[r2SCAN+rVV10] Cs5AuAs2 (space group R-3m), Cd substituting for Au, 1 in 4 (remark: doubtful): substitution energy = 1.21 eV
[vdW-DF2] LaNi4Zn2(101) slab (space group I4/mmm, no. 139), 11.7 Å thick: work function = 4.79 eV
[r2SCAN meta-GGA] ZrCu2Ga (space group Fm-3m, no. 225), Si_Ga, site fraction 1/8: density of states within about 0.4 eV of the Fermi level = 0.291 states/eV per atom
[HSE06 hybrid DFT] TiRu3Al2 (space group P4/mmm, no. 123): calculated band gap = 0.00 eV
[DFT (PBEsol)] Ba3GeO (space group Pm-3m, no. 221): shear modulus (Hill average) = 27.54 GPa, Young's modulus (Hill average) = 67.79 GPa, elastic constant C11 = 85.25 GPa, elastic constant C12 = 20.29 GPa, elastic constant C44 = 24.66 GPa, Poisson's ratio (Hill average) = 0.231
[r2SCAN+SOC] Sn2Ge5 (space group P-1), neutral Sn vacancy (next to 2 Ge and 2 Sn), 28-atom cell: density of states within about 0.4 eV of the Fermi level = 0.231 states/eV per atom
[DFT-LDA] UPd5Al2 (space group Fmmm, no. 69), neutral N_i, periodic cell with 32 atoms: density of states within about 0.4 eV of the Fermi level = 1.097 states/eV per atom, spin polarisation near the Fermi level = 65.73 %, net spin moment of the cell = 6.504 μB, largest spin moment on one atom = 1.708 μB
[TASK] SnS (space group P4/m, no. 83), Te_S (site 1 of 2), site fraction 1/16: calculated widest gap near the Fermi level = 1.274 eV, calculated gap between filled and empty levels = 1.274 eV [experiment: undoped SnS (orthorhombic, Pnma): band gap 1.08 eV]
[HSE06 hybrid DFT] Hf3N (space group R-3c, no. 167), Ti_Hf, site fraction 1/24: substitution energy = 0.15 eV
[MACE-MPA-0 (machine-learned potential)] Sr3Pd2Ge4 (space group C2/m) (remark: without LO-TO splitting): top optical phonon = 200 cm⁻¹
[DFT (PBEsol)] Cu2Ga2TeS3 (space group C2): energy of formation = -0.49 eV per atom
[r2SCAN+rVV10] NaLi2Sb (space group Fm-3m), (110) surface, 16.7 Å film: ionization potential = 3.92 eV
[DFT (PBEsol)] Mg3RhPt2In3 (space group P31m), neutral In-on-Pt antisite, 54-atom cell, from the pure elements: defect formation energy = 1.12 eV
[DFT (PBEsol)] In2AlN2As(100) slab (space group Imm2, no. 44), 9.2 Å thick: surface energy = 0.96 J/m²
[SG4] Zr2CoPt (space group Pmc21, no. 26): density of states within about 0.4 eV of the Fermi level = 0.789 states/eV per atom
[HSE06 hybrid DFT] CaAuInGa(100) slab (space group C2/m, no. 12), 10.4 Å thick (remark: doubtful): density of states within about 0.2 eV of the Fermi level = 0.316 states/eV per atom
[DFT (PBEsol)] Zr5Al3 (space group I4/mcm), (101) surface, 4.8 Å film: density of states within about 0.2 eV of the Fermi level = 1.179 states/eV per atom
[HISS+SOC] ordered CdS0.5Te0.5(010) slab (space group Pmc21, no. 26), 22.5 Å thick: electron affinity = 4.18 eV
[HSE06 hybrid DFT] LuTlPo2 (space group R-3m): energy of formation = -0.95 eV per atom
[r2SCAN meta-GGA] ZrCu6Ga6 (space group C2/m): density of states within about 0.4 eV of the Fermi level = 0.246 states/eV per atom
[r2SCAN+rVV10] Ti5Co6Ni (space group Immm) (remark: doubtful: it includes the strain energy of another functional's geometry): energy of formation = -0.28 eV per atom
[r2SCAN meta-GGA] Ag2HfCl6, free-standing 2D crystal: ionization potential = 7.12 eV
[HSE06 hybrid DFT] MgSiO3 post-perovskite, Se_Mg, 8.33% Se-doped: calculated widest gap near the Fermi level = 3.538 eV, calculated gap between filled and empty levels = 2.730 eV [experiment: undoped MgSiO3 (enstatite, Pbca): band gap 8.8 eV (300 K, normal-incidence specular reflectance)]
[DFT (PBEsol)] Ta3V2C5 (space group C2/m, no. 12): energy of formation = -0.60 eV per atom
[HSE06 hybrid DFT] FrRbK2Cl4 (space group P2/m, no. 10): volume = 36.6 Å³ per atom
[DFT-LDA] ordered HgSe0.6Te0.4 (space group Imm2, no. 44): calculated band gap = 0.00 eV
[HSE06 hybrid DFT] NaSrBO3 (space group P21/c, no. 14), neutral V_B, 48-atom cell, chemical potentials of the pure elements (remark: doubtful: it includes the strain energy of another functional's geometry): defect formation energy = 10.85 eV
[MACE-MPA-0 (machine-learned potential)] CdGeO3 perovskite: volume = 10.8 Å³ per atom [experiment: CdGeO3 (C2/c): volume 13.41 Å³/atom (diffraction)]
[HSE06 hybrid DFT] YbIn3 (space group Pm-3m), (111) surface, 7.9 Å film: calculated band gap = 0.00 eV
[r2SCAN meta-GGA] Mg2CdSe2Te (space group Cmc21, no. 36): hole mass (harmonic mean over directions) = 0.537 m_e
[WC] Sc3NiC4 (space group Immm), (100) surface, 8.5 Å film (remark: doubtful: it includes the strain energy of another functional's geometry): surface energy = 2.51 J/m²
[HSE06 hybrid DFT] IrCoPtAl(110) slab (space group P4mm, no. 99), 7.8 Å thick (remark: doubtful: it includes the strain energy of another functional's geometry): surface energy = 2.10 J/m²